First-principles data

| crystal | symmetry | case | theory | remark | result | lab value |
|---|---|---|---|---|---|---|
| ordered WSe1.25S0.75 | #8 | neutral S vacancy (site 3 of 3), supercell of 24 atoms | GFN1-xTB (tight binding) | - | calculated max. energy gap near E_F 0.234 eV; calculated ε(lowest unoccupied) − ε(highest occupied) 0.234 eV | - |
| CoAg | R-3m | (11-20) surface, 9.5 Å film | DFT (PBEsol) | - | density of states within about 0.2 eV of the Fermi energy 1.191 states/eV per atom; spin polarization near E_F -71.86 %; largest local spin magnetic moment μ_spin 1.888 μ_B | - |
| corundum-type In2O3 | R-3c | - | DFT (PBE) | doubtful: it includes the strain energy of another functional's geometry | ΔE_f -1.52 eV/atom | formation enthalpy -925.92 kJ/mol (α, 298 K) |
| gamma-Nb4N3 (1 0 0) surface | #139 | film thickness 8.7 Å | DFT (PBEsol) | - | electron work function 3.21 eV | - |
| ordered Ge1.5Si1.5N4 | #5 | In incorporated on the Si sublattice (site 2 of 2), 1 of 6 replaced | PET-OMat-S (machine-learned potential) | - | substitution energy E_sub 3.77 eV | - |
| WReO6 | #123 | neutral antisite Re on the W sublattice, supercell of 32 atoms | DFT (PBE) | - | mean outward relaxation of the nearest neighbours around the defect -0.019 Å; largest displacement magnitude among host-lattice atoms 0.024 Å | - |
| ZnCdTe2 | P-4m2 | - | PBE+D3 | - | energy relative to the composition-weighted average of CdTe and ZnTe in their F-43m forms 9.676 meV per atom | - |
| Fe2AsCl | #99 | two-dimensional (2D) nanosheet, 4 monolayers | rev-vdW-DF2 | doubtful | electron work function 4.95 eV | - |
| LaSbTe | #129 | Pb incorporated on the Sb sublattice, 1 of 8 replaced | DFT (PBE) | - | substitution energy E_sub 0.71 eV | - |
| BaNCSCl | P21/m | - | DFT (PBEsol) | - | volume 22.7 Å³/atom | volume 23.32 Å³/atom (diffraction) |
| W3GeSi5 | Fmm2 | - | SevenNet-l3i5 (machine-learned potential) | without LO-TO splitting | maximum zone-center phonon frequency (no LO-TO splitting) 465 cm-1 | - |
| FeB-type titanium monosilicide | #62 | - | PET-OMAD-S (machine-learned potential) | - | volume 14.5 Å³/atom | - |
| ordered Sn0.5Si0.5O2 | #4 | - | HSE06 hybrid DFT | - | calculated max. energy gap near E_F 4.205 eV; calculated ε(lowest unoccupied) − ε(highest occupied) 4.205 eV | - |
| BeGeAs2 | #160 | B incorporated on the Be sublattice, 1 of 7 replaced | PET-MAD-S 1.6 (machine-learned potential) | - | substitution energy E_sub 1.24 eV | - |
| NbSnTe4 | #10 | In incorporated on the Sn sublattice, 1 of 4 replaced | MACE-MPA-0 (machine-learned potential) | doubtful: it includes the strain energy of another functional's geometry | substitution energy E_sub -0.01 eV | - |
| ordered MoS0.5Se1.5 | #31 | - | rev-vdW-DF2 | - | volume 19.9 Å³/atom | - |
| tin ditelluride (SnTe2) | #205 | (0 0 1) face, film thickness 11.2 Å | DFT (PBEsol) | - | ⟨d_NN⟩ 2.854 Å; film thickness t from the outermost nuclear positions 8.460 Å; shortest interatomic distance 2.746 Å | - |
| CuAl3 | #12 | neutral antisite Al on the Cu sublattice, 48-atom cell, Cu-rich growth conditions | vdW-DF-cx | doubtful: it includes the strain energy of another functional's geometry | energy of formation 0.30 eV | - |
| Al2NP (11-20) surface | #166 | film thickness 6.3 Å | r2SCAN meta-GGA | doubtful: it includes the strain energy of another functional's geometry | E_surf 0.21 J m⁻² | - |
| ordered Ta0.5Nb0.5C (11-20) surface | #187 | film thickness 3.7 Å | BLYP | - | electron work function 3.44 eV | - |
| MgZnO2 | Pmc21 | - | CHGNet 0.3.0 (machine-learned potential) | - | volume 12.3 Å³/atom | - |
| ordered Ga0.5Al0.5 | #166 | - | PET-OMat-S (machine-learned potential) | - | ΔE_f 0.04 eV/atom | - |
| BaSrTiSnO6 | #47 | - | PBE0 | doubtful: it includes the strain energy of another functional's geometry | energy relative to the composition-weighted average of Ba2TiSnO6 and Sr2TiSnO6 in their P4/mmm forms 3.208 meV per atom | - |
| WMoS2Se2 | #8 | two-dimensional (2D) nanosheet, 3 monolayers | optB86b-vdW | - | calculated direct gap E_g,dir 0.518 eV | WMoS2Se2 (alloy, P63/mmc): optical gap 1.74 eV (nanostructure, UV-Vis absorbance) |